Simulation summary

hexagonal AgK5S3 (P-62m) (under biaxial strain of +0.5% in the (0001) plane) was studied in DFT-PBE, where its electron effective mass m* equals 0.32 m_e.
Within LDA (VWN), cubic Zn2Ta (Fd-3m) is found to have a N(EF) of 0.387 states/eV per atom.
tetragonal Al2Hf3Ba3 (P-4m2) (at 6 gigapascals) was studied in DFT-PBEsol, where its DOS within ~0.2 eV of EF equals 1.154 states/eV per atom.
trigonal BTaC2 (P3m1) was studied in DFT-r2SCAN, where its average volume per atom equals 10.4 Å3/atom.
tetragonal Ga3P2Sb (I-4m2) was studied in RPBE, where its Hill shear modulus equals 39.01 GPa, its Hill-averaged Young's modulus equals 96.05 GPa, its c11 equals 119.2 GPa, its c12 equals 19.14 GPa and its c13 equals 40.49 GPa.
tetragonal ordered LiGa0.5Al0.5Te2 (I-4) was studied in PET-MAD-S 1.6 (machine-learned potential) (remark: without LO-TO splitting), where its top zone-centre optical mode equals 327 cm^-1.
Within DFT-r2SCAN, Mg3SSe2 (I-4m2) (remark: without LO-TO splitting) is found to have a top zone-centre optical mode of 359 cm^-1.
Within PW91, a 2D sheet of HfSeTe is found to have a DOS within ~0.2 eV of EF of 0.233 states/eV per atom.
Within PET-OMat-S (machine-learned potential), tetragonal ordered KTa0.5Nb0.5O3 (P4/mmm) (under +3.6% shear between [100] and [001]) is found to have an energy relative to the unstrained structure of 4.925 meV/atom and a shearing stress (τ) of 3.321 GPa.
1T-vanadium ditelluride (P-3m1) (uniaxially strained by +2% along [0001]) was studied in PBE+rVV10L, where its magnetic moment per atom equals 0.23 μB/atom.
Within GLLB-SC, a 2D sheet of ZrHf2S4Se2 is found to have a calculated lowest direct bandgap of 2.058 eV.
tetragonal MoW2O9 (P4/mmm) was studied in DFT-PBE, where its E_form equals -2.03 eV/atom.
Within SevenNet-l3i5 (machine-learned potential), W7CrN8 (P3m1) is found to have a Hill shear modulus of 125.3 GPa, a Hill-averaged Young's modulus of 314.5 GPa, a c11 of 344.7 GPa, a c12 of 115.4 GPa, a c13 of 116.7 GPa and a c33 of 595.5 GPa.
tetragonal SnPbCs2Br6 (P4/m) (at 4 gigapascals) was studied in DFT (LDA), where its a equals 7.539 angstrom, its c-axis lattice parameter equals 5.691 angstrom, its mass per unit volume equals 5.499 g/cc, its average nearest-neighbor distance equals 2.909 angstrom and its average nearest-neighbor distance at the 2-coordinate Br site equals 2.810 angstrom.
Within DFT-PBEsol, Ba2HfZrO6 (P4/mmm) (-2.4% biaxial strain in the (110) plane) is found to have an a of 4.150 angstrom, a c-axis lattice parameter of 8.130 angstrom, a mass per unit volume of 7.602 g/cc, an average nearest-neighbor distance of 2.215 angstrom, a distance from barium to the closest atom in its first coordination shell of 2.874 angstrom and a maximum first-shell Ba–neighbour separation r_max of 2.994 angstrom.
Within DFT (LDA), rhombohedral ordered Sc0.5In0.5N (R-3m) is found to have an orientationally averaged effective hole mass (harmonic average) of 0.410 m_e.
Within r2SCAN+D3(BJ), monoclinic ordered SnS0.75Se1.25 (Cm) (Cm-ordered, unlike-pair fraction 46%) (remark: doubtful: it includes the strain energy of another functional's geometry) is found to have an E_form of -0.49 eV/atom.
tetragonal titanium dioxide (TiO2) (P4_2/nmc) (at 4 gigapascals) was studied in CHGNet 0.3.0 (machine-learned potential), where its average volume per atom equals 10.0 Å3/atom. In the lab, TiO2 (P42/mnm) at ambient pressure shows a volume of 10.41 Å³/atom (diffraction).
Within DFT (LDA), hexagonal PbTaS2 (P6_3/mmc) is found to have a mass per unit volume of 9.043 g/cc, an average nearest-neighbor distance of 2.552 angstrom, an a of 3.299 angstrom, a c-axis lattice parameter of 17.62 angstrom and an average nearest-neighbor distance at the 6-coordinate Ta site of 2.446 angstrom. As measured, it has a = 3.3 Å (hexagonal).
Within DFT-PBEsol, TiNiSi2 (P4/mmm) (-1.5% biaxial strain in the (110) plane) is found to have a perpendicular strain ε⊥ along the (110) normal of 1.220 %.
Within GW (G0W0@PBE), trigonal ordered AlSe0.75S0.25 (P3m1) (under biaxial strain of -1.5% in the (0001) plane) is found to have a calculated bandgap of 2.21 eV.
rhombohedral Al2Ga2BP5 (R3m) was studied in DFT-PBE, where its average volume per atom equals 19.1 Å3/atom.
Within DFT-PBEsol, LiBe2PbGe (P4/nmm) (remark: doubtful: it includes the strain energy of another functional's geometry) is found to have an E_form of 0.15 eV/atom.
Within rVV10, Sn5Cd3O8 (Cm) (+1.2% biaxial strain in the (001) plane) is found to have an energy relative to the unstrained structure of 0.613 meV/atom and an avg. in-plane stress (+ = tension) of 0.453 GPa.